Calculated properties

Formula & Symmetry & Case & experimental value & Method & Result \\
\hline
CsRbAt2 & P4/mmm & - & - & HSE06 & calculated VBM–CBM gap 3.52 eV \\
K6AsI3 & P21/c & - & - & PBE & ρ_calc 2.27 g/cm³; cohesive energy 2.20 eV per atom \\
U₂Os₂C & P4/mmm, #123 & no spin & - & r²SCAN & ΔHf -0.07 eV per atom \\
CsAuCl₂ & P4/mmm, #123 & - & - & r²SCAN+rVV10 & ΔHf -1.29 eV per atom \\
L12 ZrRh3 & Pm-3m & element: Rh & - & r²SCAN & binding energy Eb of the least strongly bound rhodium atom 2.31 eV; effective volume of the most weakly bound Rh atom 4.4 Å3; change in total magnetization of the cell upon extraction of one rhodium atom 0.00 μ_B \\
KVH₃ & P6₃/mmc, #194 & - & - & r²SCAN & ρ_calc 2.12 g/cm³; signed distance to the hull of all other phases (positive above) -54 meV per atom; cohesive energy 2.85 eV per atom \\
zinc-blende ZnSe & F-43m & - & highest zone-centre phonon = 205 cm⁻¹ (zinc blende, powder, 300 K, Raman scattering) & r²SCAN, harmonic & r2SCAN frequency of the lowest optical mode at Γ (negative values denote imaginary frequencies) 204 cm⁻¹; maximum Γ-point phonon frequency ω_max (r²SCAN, no non-analytic term correction) 204 cm⁻¹; lowest wavenumber of the cell-doubling phonons calculated with r2SCAN (negative if imaginary) 55 cm⁻¹; r2SCAN most negative phonon frequency (0 if no imaginary modes) 0 cm⁻¹; phonon cutoff frequency from r2SCAN 248 cm⁻¹; ⟨ωph⟩ (r2SCAN) 154 cm⁻¹ \\
Pt₂ThSe₄ & I4₁/a, #88 & - & - & HSE06 & calculated VBM–CBM gap 1.57 eV \\
CsCl-type RbCl & - & - & - & G0W0@r²SCAN & calculated minimum direct gap minus fundamental gap from G0W0, excluding exciton binding 0.09 eV \\
LuF₃ & Cmcm, #63 & - & - & r²SCANh & calculated VBM–CBM gap 9.79 eV \\
Mg₂Zr₃ & I4/mmm, #139 & - & - & r²SCAN & net magnetic moment μ 0.00 Bohr magnetons per atom \\
AgNiF₃ & Pmn2₁, #31 & - & - & r²SCAN+U & largest atomic magnetic moment 1.74 μ_B; μ_0M_s 0.00 T; FM stabilisation energy against the most favourable competing order -9 meV per magnetic atom \\
MnCl2 & Pnnm & - & - & r²SCAN+U & largest altermagnetic band splitting 0.38 eV; mean altermagnetic spin-splitting energy ⟨ΔE⟩ 0.090 eV; altermagnetic (AM) stabilisation energy ΔE = min(E_non-AM) − min(EAM) 13.1 meV per magnetic atom \\
EuGd₂O₄ & Cmcm, #63 & - & - & PBE & calculated VBM–CBM gap 0.00 eV \\
CaMgZnN₂ & P2/m, #10 & - & CaMgZnN2 (alloy, P-3m1): band gap = 2.45 eV (300 K, band-to-band photoluminescence peak) & HSE06 & calculated Eg (direct) 2.51 eV \\
PbSeO3 & Pnma & - & PbSeO3 (P21/m): volume = 15.93 Å³/atom (diffraction) & PBE & V/N 16.8 A^3/atom \\
Li₄PdO₄ & C2/m, #12 & - & - & r²SCAN & ρ_calc 3.75 g/cm³; signed distance to the hull of all other phases (positive above) 29 meV per atom; cohesive energy 4.01 eV per atom \\
BaPt3B2 & P6/mmm & - & - & r²SCAN & ρ_calc 13.61 g/cm³; cohesive energy 5.67 eV per atom; DOS at the Fermi level 0.347 per eV per atom \\
LaPtSi & I4₁md, #109 & - & - & r²SCAN & V/N 22.2 A^3/atom \\
SrCaPt & Pnma, #62 & - & - & r²SCAN & ΔHf -0.78 eV per atom \\
ThCdTl₂ & P4/mmm, #123 & - & - & r²SCAN & ΔHf -0.22 eV per atom \\
PbS2O6 & R-3 & - & - & r²SCAN+rVV10 & ρ_calc 4.27 g/cm³; signed distance to the hull of all other phases (positive above) 79 meV per atom; cohesive energy 4.31 eV per atom \\
BaPb6Ti7O21 & P4mm & - & - & r²SCAN+rVV10 & ΔHf -2.72 eV per atom \\
CoCrHTeO6 & Pc & - & - & r²SCAN+U & ρ_calc 5.64 g/cm³; signed distance to the hull of all other phases (positive above) 32 meV per atom \\